First-principles data

Task: estimate the PBEsol result for Y₂ZnAl₃ in P6₃/mmc.
Answer: theoretical band gap 0.00 eV

Task: estimate the OFR2 result for TaMo2C in P63/mmc.
Answer: theoretical band gap 0.00 eV

Task: estimate the PBEsol result for SrCuSi in P4/nmm (lattice fixed to that of SrIrSi).
Answer: theoretical band gap 0.00 eV

Task: estimate the HSE06 result for Mn2InGa2 in Cmmm (remark: not the ground state; doubtful: it relaxed to a cell whose proportions differ from the given one's by over 8%).
Answer: theoretical band gap 0.00 eV

Task: estimate the HSE06 result for Cs₂MgZnAg₂Se₄ in C222.
Answer: theoretical band gap 2.89 eV

Task: estimate the r2SCAN0 result for Sc₅In₃N₈ in R-3m.
Answer: theoretical band gap 3.20 eV

Task: estimate the HSE06 result for Mo₄Ru₃Al in P4/mmm (lattice fixed to that of Ta₄Ru₃Al).
Answer: theoretical band gap 0.00 eV

Task: estimate the HSE06 result for Ti₃TaZn₂ in P-3m1.
Answer: theoretical band gap 0.00 eV

Task: estimate the HSE06 result for In₄S₂Te₃Se in P1.
Answer: theoretical band gap 1.89 eV

Task: estimate the M06 result for GeBi4Te7 in P-3m1.
Answer: theoretical band gap 1.65 eV
In the lab, it shows a band gap of 0.22 eV (0 K).

Task: estimate the PBEsol result for SiGe in P6₃mc (-0.5% biaxial strain parallel to (10-10)).
Answer: theoretical band gap 0.37 eV
In experiments on Si0.5Ge0.5 (alloy, amorphous), the optical gap is 1.45 eV (film, hydrogenated a-Si,Ge:H, about 50 at.% Ge, glow discharge, Tauc plot).

Task: estimate the LDA result for trigonal Se in P3₁21 (+3% biaxial strain parallel to (0001)) (remark: doubtful: it relaxed to a cell whose proportions differ from the given one's by over 8%).
Answer: theoretical band gap 0.47 eV
In experiments on unstrained Se (P3121), the band gap is 1.8 eV (298 K).

Task: estimate the HSE06 result for V₃Fe in Pm-3n (biaxially strained by -2.25% in the (001) plane, cell otherwise fixed).
Answer: theoretical band gap 0.00 eV

Task: estimate the HSE06 result for Be₃P₂ in P6₃/mmc.
Answer: theoretical band gap 1.92 eV

Task: estimate the HISS result for Hf₂N₂Te in P6₃/mmc.
Answer: theoretical band gap 0.00 eV

Q: What does r2SCAN-L give for bcc Rh?
A: The theoretical band gap is 0.00 eV.
In experiments on Rh (Fm-3m), the band gap is 0 eV (a metal, no gap).

Task: estimate the PBEsol result for HfVCSi in Pmn2₁.
Answer: theoretical band gap 0.00 eV

Q: What does LDA give for In3VSe4 in I-43m?
A: The theoretical band gap is 1.06 eV.

Q: What does TASK give for Mg₂SeTe in R-3m (-2.4% biaxial strain parallel to (0001))?
A: The theoretical band gap is 2.22 eV.

Q: What does PBEsol give for Zr₂CO in R-3m (uniaxial strain ∥ [0001]: -0.5%)?
A: The theoretical band gap is 0.00 eV.

Task: estimate the HSE06 result for Cu₂CdGeSe₂Te₂ in Fmm2.
Answer: theoretical band gap 0.64 eV

Task: estimate the r²SCAN result for Mg2Cd3Se2Te3 in Imm2 (at 2 GPa).
Answer: theoretical band gap 1.66 eV

Task: estimate the LDA result for Ti5Mo in P-3m1.
Answer: theoretical band gap 0.00 eV

Q: What does PBEsol+SOC give for AgCuBr₆ in R-3?
A: The theoretical band gap is 0.00 eV.

Task: estimate the revTPSS result for MgBeGe₂P₄ in I-4.
Answer: theoretical band gap 1.28 eV

Task: estimate the OFR2 result for pyrochlore Lu₂Ti₂O₇ in Fd-3m (+1% biaxial strain parallel to (001)).
Answer: theoretical band gap 2.68 eV

Q: What does HSE06 give for Pb3SnSe4 in Cmmm?
A: The theoretical band gap is 0.32 eV.

Task: estimate the PBEsol result for Li₂ZnGeTe₄ in I-42m.
Answer: theoretical band gap 0.41 eV

Q: What does HSE06 give for Au₆Ag in P4/mmm?
A: The theoretical band gap is 0.00 eV.

Task: estimate the B3PW91 result for BeCdSe2 in P-4m2 (+0.5% biaxial strain in the (001) plane).
Answer: theoretical band gap 2.82 eV

Q: What does TASK give for YNbO4 in I41/amd?
A: The theoretical band gap is 5.20 eV.
Experiment gives YNbO4 (C2/c) an optical gap of 4.3 eV (luminescence excitation spectrum).

Q: What does r2SCAN+rVV10 give for Y₂RuNiZn in Imm2 (+1% biaxial strain parallel to (001))?
A: The theoretical band gap is 0.00 eV.